{"formula": "tetragonal ZnIr₂Ti", "sg": "No. 123", "xc": "DFT-PBEsol", "density of states within about 0.2 eV of the Fermi level [states/eV per atom]": 0.137, "shear modulus (Hill average) [GPa]": 96.06, "Young's modulus (Hill average) [GPa]": 255.4, "elastic constant C11 [GPa]": 354.2, "elastic constant C12 [GPa]": 173.4, "elastic constant C13 [GPa]": 222.1}
{"formula": "orthorhombic AlNb", "sg": "No. 63", "xc": "DFT-r2SCAN", "density of states within about 0.2 eV of the Fermi level [states/eV per atom]": 0.301, "mean Fermi velocity [10⁵ m/s]": 4.949}
{"formula": "hexagonal AgZrCd", "sg": "No. 194", "xc": "DFT-PBEsol", "density of states within about 0.2 eV of the Fermi level [states/eV per atom]": 0.460, "shear modulus (Hill average) [GPa]": 42.11, "Young's modulus (Hill average) [GPa]": 111.9, "elastic constant C11 [GPa]": 203.6, "elastic constant C12 [GPa]": 74.91, "elastic constant C13 [GPa]": 55.74}
{"formula": "tetragonal InTi₃", "sg": "No. 123", "xc": "HSE12s", "density of states within about 0.2 eV of the Fermi level [states/eV per atom]": 0.698, "mean Fermi velocity [10⁵ m/s]": 3.792}
{"formula": "hexagonal VMoWC₃", "sg": "No. 174", "xc": "vdW-DF3-opt2", "density of states within about 0.2 eV of the Fermi level [states/eV per atom]": 0.484}
{"formula": "trigonal ordered ZrS₀.₅SeTe₀.₅", "sg": "No. 156", "xc": "DFT-r2SCAN", "density of states within about 0.2 eV of the Fermi level [states/eV per atom]": 0.140}
{"formula": "trigonal CuTa₂CS₂", "sg": "No. 156", "xc": "DFT (LDA)", "density of states within about 0.2 eV of the Fermi level [states/eV per atom]": 0.224}
{"formula": "tetragonal dicobalt boride", "sg": "No. 140", "case": "-0.8% biaxial strain in the (001) plane", "xc": "optB88-vdW", "density of states within about 0.2 eV of the Fermi level [states/eV per atom]": 1.021, "spin polarisation near the Fermi level [%]": -50.51, "largest spin moment on one atom [μB]": 0.944, "expt.": "unstrained Co2B (I4/mcm): ordered moment 0.81 μB (single crystal, for Co, magnetometry)"}
{"formula": "B11 AuTi", "case": "+0.8% uniaxial strain along [001]", "xc": "DFT-HSE06", "density of states within about 0.2 eV of the Fermi level [states/eV per atom]": 0.396, "mean Fermi velocity [10⁵ m/s]": 5.633, "energy relative to the unstrained cell [meV/atom]": 0.430, "uniaxial stress, positive in tension [GPa]": 0.933}
{"formula": "trigonal Mn₂LaSb₂", "sg": "No. 164", "xc": "DFT-HSE06", "density of states within about 0.2 eV of the Fermi level [states/eV per atom]": 0.410, "largest spin moment on one atom [μB]": 4.395}
{"formula": "tetragonal Pd₂SrSiSb", "sg": "No. 107", "xc": "rev-vdW-DF2", "density of states within about 0.2 eV of the Fermi level [states/eV per atom]": 0.511}
{"formula": "SrPtSn2Si", "sg": "I4mm", "xc": "rev-vdW-DF2", "density of states within about 0.2 eV of the Fermi level [states/eV per atom]": 0.291}
{"formula": "orthorhombic ZnCu₂Y₂", "sg": "No. 71", "case": "on the lattice of Y2Pt2Zn", "xc": "TPSS", "density of states within about 0.2 eV of the Fermi level [states/eV per atom]": 0.829}
{"formula": "cubic ordered W₃Ge₀.₅Si₀.₅", "sg": "No. 200", "xc": "DFT-PBEsol", "density of states within about 0.2 eV of the Fermi level [states/eV per atom]": 0.442, "shear modulus (Hill average) [GPa]": 140.5, "Young's modulus (Hill average) [GPa]": 362.8, "elastic constant C11 [GPa]": 538.8, "elastic constant C12 [GPa]": 165.4, "elastic constant C44 [GPa]": 116.0}
{"formula": "Cu3Au-type Mn₃Ge", "case": "+2% biaxial strain in the (001) plane, other dimensions held", "xc": "PBEsol+SOC", "density of states within about 0.2 eV of the Fermi level [states/eV per atom]": 1.248, "largest spin moment on one atom [μB]": 2.451, "largest orbital moment on one atom, in size [μB]": 0.015, "expt.": "unstrained Mn3Ge (Pm-3m): ordered moment 0.87 μB (powder, for Mn, saturation magnetisation per Mn)"}
{"formula": "hexagonal Sc₂S", "sg": "No. 194", "case": "on the lattice of Sc2Se", "xc": "WC", "density of states within about 0.2 eV of the Fermi level [states/eV per atom]": 1.746}
{"formula": "trigonal AgCuAu", "sg": "No. 156", "xc": "r2SCAN-L", "density of states within about 0.2 eV of the Fermi level [states/eV per atom]": 0.298}
{"formula": "monoclinic MoHfS₄", "sg": "No. 6", "xc": "LAK", "density of states within about 0.2 eV of the Fermi level [states/eV per atom]": 0.517}
{"formula": "tetragonal AlGa₂AuAs₄", "sg": "No. 121", "xc": "DFT-r2SCAN", "density of states within about 0.2 eV of the Fermi level [states/eV per atom]": 0.436}
{"formula": "tetragonal SnAgZr", "sg": "No. 107", "case": "on the lattice of ZrAgAl", "xc": "DFT-HSE06", "density of states within about 0.2 eV of the Fermi level [states/eV per atom]": 0.431, "mean Fermi velocity [10⁵ m/s]": 5.732}
{"formula": "CaPtPb2O6", "sg": "Cmmm", "case": "at 7.5 GPa", "xc": "DFT-r2SCAN", "density of states within about 0.2 eV of the Fermi level [states/eV per atom]": 0.120}
{"formula": "hexagonal Zn₄LaBa", "sg": "No. 191", "xc": "DFT-HSE06", "density of states within about 0.2 eV of the Fermi level [states/eV per atom]": 0.777}
{"formula": "antiperovskite InSc₃N", "sg": "No. 221", "case": "-1% uniaxial strain along [111]", "xc": "mBEEF", "density of states within about 0.2 eV of the Fermi level [states/eV per atom]": 0.489, "energy relative to the unstrained cell [meV/atom]": 1.407, "uniaxial stress, positive in tension [GPa]": -2.132}
{"formula": "trigonal In₃Pd₂", "sg": "No. 164", "case": "+2.4% uniaxial strain along [0001], other dimensions held", "xc": "DFT-PBEsol", "density of states within about 0.2 eV of the Fermi level [states/eV per atom]": 0.298, "uniaxial stress, positive in tension [GPa]": 4.091}
{"formula": "rhombohedral Al₃NiTa₂", "sg": "No. 166", "xc": "DFT-r2SCAN", "density of states within about 0.2 eV of the Fermi level [states/eV per atom]": 0.479, "Drude plasma energy (mean over directions) [eV]": 3.578, "Drude plasma energy (in the basal plane) [eV]": 3.452, "Drude plasma energy (along c) [eV]": 3.818, "resistivity times mean free path, ρλ (mean over directions) [10⁻¹⁶ Ω m²]": 15.84, "resistivity times mean free path, ρλ (in the basal plane) [10⁻¹⁶ Ω m²]": 16.47}
{"formula": "cubic La₄O", "sg": "No. 221", "xc": "DFT-HSE06", "density of states within about 0.2 eV of the Fermi level [states/eV per atom]": 0.987}
{"formula": "tetragonal Au₂Mg₂Ca", "sg": "No. 139", "xc": "r2SCAN+rVV10", "density of states within about 0.2 eV of the Fermi level [states/eV per atom]": 0.418}
{"formula": "CoSi", "sg": "Pnma", "xc": "OFR2", "density of states within about 0.2 eV of the Fermi level [states/eV per atom]": 0.536}
{"formula": "tetragonal ordered Nb₀.₈₇₅Ta₀.₁₂₅", "sg": "No. 139", "xc": "OFR2", "density of states within about 0.2 eV of the Fermi level [states/eV per atom]": 1.498}
{"formula": "L12 CoNi₃", "case": "+2.4% biaxial strain in the (001) plane", "xc": "DFT-r2SCAN", "remark": "doubtful: the cells may be in different spin or electronic states, so their differences needn't come from the stated change", "density of states within about 0.2 eV of the Fermi level [states/eV per atom]": 1.097, "mean Fermi velocity [10⁵ m/s]": 2.850, "spin polarisation near the Fermi level [%]": -75.30, "largest spin moment on one atom [μB]": 2.058, "energy relative to the unstrained cell [meV/atom]": 1.340, "mean in-plane stress, positive in tension [GPa]": 2.007, "expt.": "unstrained CoNi3 (alloy, Fm-3m): ordered moment 1.9 μB (for Co, neutron diffuse scattering)"}
{"formula": "cubic ordered Hf₀.₅Zr₀.₅Al₂", "sg": "No. 216", "xc": "MS-B86bl", "density of states within about 0.2 eV of the Fermi level [states/eV per atom]": 0.342}
{"formula": "orthorhombic ordered SrRu₂GeAs₀.₅P₀.₅", "sg": "No. 38", "case": "-2% biaxial strain in the (100) plane", "xc": "HSEsol+SOC", "density of states within about 0.2 eV of the Fermi level [states/eV per atom]": 0.318, "energy relative to the unstrained cell [meV/atom]": 10.62, "mean in-plane stress, positive in tension [GPa]": -4.964}